| Crystal | Symmetry | Case | Method | Remark | Result | lab value |
|---|---|---|---|---|---|---|
| Fe7Co | Im-3m | (001) in-plane biaxial strain of +1% | DFT (r2SCAN) | - | density of states within about 0.2 eV of the Fermi level 0.651 states/eV per atom; spin polarisation near the Fermi level -61.76 %; largest spin moment on one atom 2.739 μB; energy relative to the unstrained cell 0.915 meV/atom; mean in-plane stress, positive in tension 1.566 GPa | - |
| Hf4CN | I-4m2 | - | DFT (r2SCAN) | - | calculated band gap 0.00 eV | - |
| PbSe2O5 | P21/c | - | DFT (PBEsol) | - | lattice constant a 4.500 Å; lattice constant b 9.451 Å; lattice constant c 12.46 Å; density 5.979 g/cm³; mean distance to the nearest neighbour 1.811 Å; β of the conventional cell 111.1 ° | a = 4.515 Å (295 K, diffraction structure determination, on the paper's own axes); PbSe2O5 (monoclinic): density 5.93 g/cm³ (X-ray diffraction) |
| Pd2SnSi | Pmn21 | - | DFT (r2SCAN) | - | formation energy -0.49 eV/atom | - |
| LaYSc2O6 | P-3m1 | (0001) in-plane biaxial strain of +1.5% | PET-OMat-S (machine-learned potential) | - | energy relative to the unstrained cell 4.412 meV/atom; mean in-plane stress, positive in tension 3.163 GPa | - |
| ScB5N6 | P-6m2 | - | DFT (LDA) | doubtful: it includes the strain energy of another functional's geometry | formation energy -0.58 eV/atom | - |
| full-Heusler Co2FeAl | - | - | DFT (PBEsol) | - | volume 11.2 Å³/atom | - |
| 2H-ScCuO2 | P63/mmc | - | hybrid DFT (HSE06) | doubtful: the step to a band edge, which was taken from another method's bands, may not hold here | calculated smallest direct gap 3.875 eV | ScCuO2 (3-layer polytype, R-3m): optical gap 3.88 eV (powder, UV-vis absorption spectra) |